Compound, Symmetry, Case, measured, Theory, Result
Sn4Ni3, #12, -, "band gap = 0 eV (metallic, no gap)", HSEsol, calculated band gap 0.00 eV
chalcopyrite GaAgTe2, -, -0.5% [110] uniaxial strain, unstrained GaAgTe2 (I-42d): volume = 29.51 Å³/atom (diffraction), r²SCAN, volume 30.6 Å³ per atom